Simulation summary

Compound & Symmetry & Case & measured & Theory & Remark & Result \\
\hline
Al1 Co1 Ir1 Nb1 & F$\bar{4}$3m & - & - & MN12-SX & - & net spin moment 0.5 Bohr magnetons per atom \\
Ir3 Pd1 Y4 & P4/mmm & - & - & rMS-RPBEl & - & heat of formation -0.8 eV/atom \\
Ag1 Al5 Y3 & P$\bar{6}$2m & - & - & PET-MAD-S 1.6 (machine-learned potential) & - & bulk modulus B$_{0}$ 72 GPa \\
Ag1 Ir3 Ru2 & P4/mmm & - & - & HSE06 & - & theoretical band gap 0.0 eV \\
Pb1 Se4 Sr4 Te1 & I4/m & - & - & MACE-MPA-0 (machine-learned potential) & - & θ$_{D}$ from the mean sound velocity 232.7 K \\
Hf1 S4 Zr1 & P2/m & -3% axial strain in the [010] direction & - & SevenNet-0+D3(BJ) (machine-learned potential) & - & lowest ω$_{opt}$(Γ) (< 0 if imaginary) 27.28 cm^-1 \\
Nb5 Ta1 & Cmmm & - & - & HSE06 & - & volume 18 Å^3/atom \\
tetragonal silicon disulfide & - & -1.6% biaxial strain parallel to (100) & unstrained SiS2 (I-42d): a = 5.42, c = 8.718 Å (diffraction); unstrained SiS2 (orthorhombic, Ibam): density 2.04 g/cm³ & r2SCAN & - & unit cell dimension c 8.555 Å; ρ$_{calc}$ 2.349 g/cm3; average nearest-neighbor distance 2.130 Å; shortest Si nearest-neighbour distance 2.129 Å; longest Si bond length in the first coordination shell 2.134 Å; strain perpendicular to the (100) plane 0.752 % \\
NiAs-type scandium monotelluride & - & -1% axial strain in the [1$\bar{1}$00] direction & - & PBEsol & - & DOS near E$_{F}$ (about ±0.2 eV) 0.801 states/eV per atom; ⟨v$_{F}$⟩ 3.150 10⁵ m/s \\
Cs1 Rb3 Se2 & P$\bar{4}$m2 & - & - & SevenNet-l3i5+D3(BJ) (machine-learned potential) & - & lowest ω$_{opt}$(Γ) (< 0 if imaginary) 41.17 cm^-1 \\
MnNi3Ga2 & P-3m1 & +0.75% biaxial strain in the (0001) plane & - & PBEsol+DMFT & - & theoretical band gap 0.0 eV \\
As1 In4 P2 Sb1 & R3m & - & - & PET-OMat-S (machine-learned potential) & - & Hill shear modulus 23.76 GPa; Hill-averaged Young's modulus 61.02 GPa; elastic tensor component C$_{11}$ 80.39 GPa; elastic tensor component C$_{12}$ 29.93 GPa; elastic tensor component C$_{13}$ 27.63 GPa; elastic tensor component C$_{33}$ 93.17 GPa \\
L10 PtPd & P4/mmm & - & - & TPSS & - & volume 15 Å^3/atom \\
Cu2 P4 Si1 Sn1 & I$\bar{4}$ & - & - & MACE-MPA-0 (machine-learned potential) & - & volume 20 Å^3/atom \\
Sc3SbBi2 & P-3m1 & - & - & LDA & without LO-TO splitting & highest Γ-point phonon frequency 232 cm^-1 \\
B4 P3 Sb1 & Amm2 & uniaxially strained by +1.5% along [100], zero transverse strain & - & r2SCAN & - & energy relative to the unstrained structure 2.998 meV atom⁻¹; axial stress under uniaxial loading (tensile positive) 4.943 GPa \\
Al3 Hf2 Ni1 & R$\bar{3}$m & - & - & r2SCAN & - & cell parameter a 5.214 Å; unit cell dimension c 12.30 Å; ρ$_{calc}$ 8.543 g/cm3; average nearest-neighbor distance 2.681 Å \\
GeSi9 & R3m & - & - & HISS & - & theoretical minimum direct band gap 2.498 eV; harmonic mean of the directional hole effective masses 0.221 m_0 \\
Cu1 Ge1 P1 S1 & R3m & - & - & r2SCAN & doubtful & lattice thermal conductivity in the c direction at 300 K 16.46 W/(m K) \\
Al1 Cs1 S2 & C2/c & uniaxially strained by +2.4% along [010], zero transverse strain & - & r2SCAN & - & theoretical band gap 4.0 eV \\
Al3 As2 P1 & Imm2 & - & - & BLYP+D3(BJ) & - & volume 22 Å^3/atom \\
As4 Cd1 Mg1 Si2 & I$\bar{4}$ & - & - & r2SCAN & - & static dielectric constant κ 12 \\
Ag1 S2 Sc1 & P$\bar{4}$2$_{1}$m & - & - & r²SCAN+rVV10 & doubtful & electron band mass 1.87 m_0 \\
Ge3 Mg1 Zn2 & Cmmm & - & - & PBEsol & - & volume 17 Å^3/atom \\